Task: estimate the r2SCAN, from the optical spectrum result for Ti2ON (space group P4/mmm).
Answer: intraband plasma frequency 6.61 eV

Task: estimate the r2SCAN, from the optical spectrum result for indium tantalum sulfide (In2Ta3S6) (space group P-62m).
Answer: intraband plasma frequency 2.32 eV

Q: What does r2SCAN, from the optical spectrum give for Nd3Cu4Sn4 intermetallic (space group Immm)?
A: The intraband plasma frequency is 3.00 eV.

Task: estimate the r2SCAN, from the optical spectrum result for TbZnSn intermetallic (space group P6_3/mmc).
Answer: intraband plasma frequency 2.32 eV

Q: What does r2SCAN, from the optical spectrum give for cubic perovskite NbBaO3 (space group Pm-3m)?
A: The intraband plasma frequency is 4.67 eV.

Task: estimate the r2SCAN, from the optical spectrum result for Co2FeAl intermetallic (space group Fm-3m).
Answer: intraband plasma frequency 5.74 eV

Q: What does r2SCAN, from the optical spectrum give for Sc3P2Te (space group P63/mmc)?
A: The intraband plasma frequency is 3.02 eV.

In the lab, YNi2B2C (I4/mmm) shows a plasma energy of 4.25 eV (reflectance and EELS).
Q: What does r2SCAN, from the optical spectrum give for yttrium nickel borocarbide (YNi2B2C) (space group I4/mmm)?
A: The intraband plasma frequency is 4.70 eV.

Task: estimate the r2SCAN, from the optical spectrum result for La3P2Te (space group C2/m).
Answer: intraband plasma frequency 3.34 eV

Q: What does r2SCAN, from the optical spectrum give for NpBi3 intermetallic (space group Pm-3m)?
A: The intraband plasma frequency is 5.61 eV.

Q: What does r2SCAN, from the optical spectrum give for yttrium bismuth oxide (Y2Bi2O) (space group C2/m)?
A: The intraband plasma frequency is 2.45 eV.

Q: What does r2SCAN+rVV10, from the optical spectrum give for CdSn2As2 (space group R-3m)?
A: The intraband plasma frequency is 5.02 eV.

Task: estimate the r2SCAN, from the optical spectrum result for calcium silicide (Ca5Si7) (space group Cmcm).
Answer: intraband plasma frequency 3.23 eV

Q: What does r2SCAN+rVV10, from the optical spectrum give for NaCd2 intermetallic (space group P6/mmm)?
A: The intraband plasma frequency is 7.09 eV.

Task: estimate the r2SCAN, from the optical spectrum result for tantalum molybdenum carbide (Ta4MoC4) (space group I4/m).
Answer: intraband plasma frequency 4.02 eV

Q: What does r2SCAN+rVV10, from the optical spectrum give for orthorhombic palladium monogermanide?
A: The intraband plasma frequency is 5.18 eV.

Task: estimate the r2SCAN, from the optical spectrum result for SrIrSi3 (space group I4mm).
Answer: intraband plasma frequency 4.33 eV

Task: estimate the r2SCAN, from the optical spectrum result for Mn3GeC (space group I4/mcm).
Answer: intraband plasma frequency 2.05 eV

Task: estimate the r2SCAN, from the optical spectrum result for hafnium zirconium nitride (Hf2Zr3N4) (space group P-3m1).
Answer: intraband plasma frequency 3.98 eV

Q: What does r2SCAN, from the optical spectrum give for scandium gallium arsenide (Sc2GaAs) (space group Cmcm)?
A: The intraband plasma frequency is 2.84 eV.

Task: estimate the r2SCAN, from the optical spectrum result for Sc2Mo intermetallic (space group P4/nmm).
Answer: intraband plasma frequency 2.79 eV

Q: What does r2SCAN, from the optical spectrum give for barium vanadium oxide (BaVO3) (space group Pm-3m)?
A: The intraband plasma frequency is 3.10 eV.

Task: estimate the r2SCAN, from the optical spectrum result for Pr2AgSi3 (space group Imm2).
Answer: intraband plasma frequency 3.51 eV

Task: estimate the r2SCAN, from the optical spectrum result for La3Zn3Ga2 intermetallic (space group Cmcm).
Answer: intraband plasma frequency 2.35 eV